r2SCAN run on MgGaAlO4 [P4122] finished: density ρ = 4.55 g/cm3, E_compound − E_competing phases = -16 meV atom⁻¹, atomisation energy per atom = 5.63 eV atom⁻¹
HSE06 run on ilmenite-type zinc metastannate finished: theoretical E_g^dir = 3.50 eV, density ρ = 6.75 g/cm3, E_compound − E_competing phases = 60 meV atom⁻¹; vs measured: band gap 3.7 eV (powder, optical absorption)
r²SCAN+rVV10 run on Ag2HgSiSe3S [Cm], (001) surface finished: surface formation energy = 0.38 J m⁻²
r²SCAN+U run on Co(SCN)2 [C2/m] finished: theoretical E_g^dir = 2.15 eV; vs measured: band gap 3.2 eV (powder, diffuse reflectance)
HSE06 run on Er4Zr3O12 [P-1] (remark: 4f levels left out) finished: theoretical band gap E_g = 5.84 eV
PBEsol run on Nd2Ni12P7 [P-6] finished: bulk modulus B = 189 GPa
r2SCAN run on NiIr3 [I4/mmm] finished: net spin moment = 0.32 μ_B/atom
HSE06, as a correction to r²SCAN run on Ruddlesden-Popper barium orthostannate [I4/mmm], (001) slab finished: E_vac − E_C (HSE06) = 0.35 eV, HSE06-calculated ionization energy (IE) = 4.72 eV
r2SCAN run on VRuP2 [P21/m] finished: enthalpy of formation = -0.72 eV atom⁻¹
the study of adsorption in BEEF-vdW (on RPBE's structures) run on Fe3Co4Ga [P4/mmm], (100) slab, slab: large finished: Bayesian error estimate for the H2O adsorption energy (BEEF-vdW) = 0.17 eV, Bayesian error estimate for the NH3 adsorption energy (BEEF-vdW) = 0.18 eV, BEEF-vdW ensemble standard deviation of E_ads(H2O) − E_ads(NH3) = 0.03 eV
r2SCAN run on HfZr3O [R3] finished: weighted surface energy γ̄ (Wulff shape) = 1.904 J m⁻², area fraction of the dominant facet family in the Wulff shape = 32 %, flatness of the Wulff construction = 1, degree of elongation of the equilibrium particle shape = 1.02, equilibrium crystal shape (ECS) sphericity Ψ = 0.95, E_form (5 nm NP) = -0.934 eV atom⁻¹
r2SCAN run on Ta2Cr2C3 [C2/m], (101) slab finished: surface formation energy = 2.03 J m⁻²
band alignment in G0W0 (on r²SCAN's bands) run on Sc3InS6 [I41/amd], (001) slab finished: IP (G0W0) = 7.01 eV, electron affinity χ of the lowest-energy surface from G_0W_0 = 4.70 eV
r2SCAN run on Nb15CoB16 [Cmm2], (130) slab finished: surface formation energy = 3.31 J m⁻²
r²SCAN+rVV10 run on Sm3BiO6 [Ia-3] finished: enthalpy of formation = -3.14 eV atom⁻¹
r²SCAN+rVV10 run on Y5SnTe5 [C2/m], (101) slab finished: surface formation energy = 0.63 J m⁻²
HSE06 run on CsSmSiS4 [P212121] (remark: 4f levels left out) finished: theoretical E_g^dir = 3.84 eV
HSE06 run on Zn2O(SO4) [C2/m] finished: theoretical band gap E_g = 5.39 eV
r²SCAN+rVV10 run on scandium aluminate perovskite finished: density ρ = 4.32 g/cm3, E_compound − E_competing phases = 4 meV atom⁻¹, atomisation energy per atom = 6.94 eV atom⁻¹; vs measured: density 4.28 g/cm³ (perovskite)
r²SCAN+U, with HSE06's ε∞ run on SrNi4O8 [R-3m] finished: ω_max(Γ) with LO–TO splitting = 673 cm⁻¹
r2SCAN run on RbAgZrS3 [Cmc21] finished: theoretical band gap E_g = 1.61 eV
r2SCAN run on Co2GaAl [P4/mmm], (001) surface finished: WF = 4.52 eV
r2SCAN run on epsilon1-Cu3Ge [Pmmn] finished: enthalpy of formation = 0.01 eV atom⁻¹
r²SCAN+rVV10 run on Sr2Sc2(B2O5)(BO3)2 [P-1] finished: bulk modulus B = 117 GPa